First-principles data

crystal & symmetry & system & functional & remark & magnetic moment [μB/atom] & expt. \\
\hline
orthorhombic Rb₂MnTe₂ & Ibam, no. 72 & at 2 gigapascals & DFT (PBE) & - & 1.00 & - \\
pyrochlore Y₂Mn₂O₇ & - & +1.5% biaxial (001) strain at constant perpendicular cell length & DFT (PBEsol) & - & 0.55 & unstrained Y2Mn2O7 (Fd-3m): saturation moment per atom = 0.4818 μB (powder, 5 K, magnetization versus field) \\
La2RuCuSb4 & P-4m2 & - & DFT (PBE) & - & 0.04 & - \\
tetragonal Ti₂TaCo₃ & P4/mmm, no. 123 & lattice fixed to that of Ti₂TaRu₃ & DFT-LDA & doubtful & 0.04 & - \\
monoclinic iron(III) tantalate & P2₁/c, no. 14 & - & LDA+U & not the ground state & 0.83 & - \\
hexagonal Y₃Ni₁₃B₂ & P6/mmm, no. 191 & - & DFT (PBE) & - & 0.01 & Y3Ni13B2 (phase not stated): saturation moment per atom = 0.0139 μB (5 K, in 5 T, weak ferromagnetism) \\
monoclinic TlMnHf₂F₁₁ & C2/m, no. 12 & - & r2SCAN meta-GGA & - & 0.33 & - \\
orthorhombic CoCu₃ & Cmmm, no. 65 & uniaxial strain ∥ [100]: +3%, transverse dimensions constant & DFT (PBEsol) & - & 0.34 & - \\
monoclinic chromium(II) fluoride & P2₁/c, no. 14 & +2.4% biaxial strain parallel to (100) & r2SCAN0 & - & 1.33 & - \\
tetragonal Li₄TiV₃O₁₀ & P4̄m2, no. 115 & - & r2SCAN meta-GGA & - & 0.17 & - \\
W3Mo3Co7 & R3m & +1% uniaxial strain along [0001] & DFT (PBEsol) & - & 0.14 & - \\
Y3VO6 & Cmc21 & - & r2SCAN meta-GGA & - & 0.20 & - \\